Calculated properties

YOI [R-3m], +2.4% biaxial strain in the (0001) plane by HSE06+D3(BJ) → calculated Eg (direct) 3.573 eV
orthorhombic CaAlNO [Pca2_1, #29] by HSE12 → calculated Eg (direct) 3.920 eV
CH7N7O4 [Pc] by r2SCAN0 → calculated Eg (direct) 4.761 eV
triclinic C22H10Cl4N2 [P-1, #2], at 4 GPa by SOGGA → calculated Eg (direct) 1.337 eV
tetragonal Mg2GeO4 [I-42d, #122], +3% biaxial strain in the (001) plane by r²SCAN → calculated Eg (direct) 3.878 eV [experimental value: Mg2GeO4 (spinel, Fd-3m): optical gap 5.1 eV (film, spectroscopic ellipsometry)]
trigonal Ti2SnHfS8 [P3m1, #156] by LDA → calculated Eg (direct) 0.439 eV
scheelite-type BaWO4 [I41/a], -1.2% uniaxial strain along [001] by evGW0@r2SCAN → calculated Eg (direct) 7.526 eV
monoclinic Ga3AsSeS2 [Cm, #8] by rev-vdW-DF2 → calculated Eg (direct) 0.422 eV
orthorhombic C3H3BrO2 [Cmc2_1, #36] by HSE06+D3 → calculated Eg (direct) 4.217 eV, median energy of optical transitions 10.48 eV
rhombohedral Ge7S2SeTe4 [R3m, #160] by HSE06 → calculated Eg (direct) 0.890 eV
monoclinic ordered Sn0.2Ge0.8Te [Cm, #8], +2% uniaxial strain along [100] by LDA → calculated Eg (direct) 0.401 eV
trigonal ordered Al0.5Ga0.5N [P3m1, #156], +2.4% uniaxial strain along [11-20], other dimensions held by HSE06 → calculated Eg (direct) 3.571 eV, harmonic average of the effective mass of holes over crystal directions 0.656 m_e
beta-PbO [Pbcm, #57], at 2 GPa by HSE06 → calculated Eg (direct) 3.026 eV [experimental value: PbO (P4/nmm) at ambient pressure: smallest direct gap 2.84 eV (300 K, optical absorption)]
monoclinic GeIBr2 [C2/m, #12], at 2 GPa by evGW0@r2SCAN → calculated Eg (direct) 4.596 eV
hexagonal LuCl3 [P6_3/m, #176], on the lattice of NpCl3 by LMBJ → calculated Eg (direct) 6.149 eV
rhombohedral CdGe3Se2Te2 [R3m, #160] by mBEEF → calculated Eg (direct) 0.941 eV
alpha-quartz SiO2 [P3_221, #154] by r2SCAN+D3(BJ)-ATM → calculated Eg (direct) 6.942 eV [experimental value: SiO2 (P42/mnm): optical gap 8.75 eV (single crystal, 290 K, optical absorption threshold)]
triclinic C14H4S12 [P-1, #2], -1.2% biaxial strain in the (010) plane by N12-SX → calculated Eg (direct) 2.054 eV
orthorhombic CsO2Cl [Cmcm, #63], +1.5% biaxial strain in the (100) plane by r2SCAN0 → calculated Eg (direct) 5.474 eV
WMo2S2Se4 [Cm], -1.2% biaxial strain in the (001) plane by LDA → calculated Eg (direct) 1.332 eV
SbSe2 [C2/m], +2% biaxial strain in the (001) plane by r2SCAN50 → calculated Eg (direct) 3.476 eV
monoclinic Be2F3I [Cm, #8], +1.5% uniaxial strain along [010] by r2SCAN+D3(BJ) → calculated Eg (direct) 5.490 eV
Y2S3 [Fddd], +1% biaxial strain in the (001) plane by HSE06 → calculated Eg (direct) 2.838 eV [experimental value: unstrained Y2S3 (monoclinic, P21/m): band gap 2.58 eV]
rhombohedral SbAgSe2 [R-3m, #166] by HSE06 → calculated Eg (direct) 0.989 eV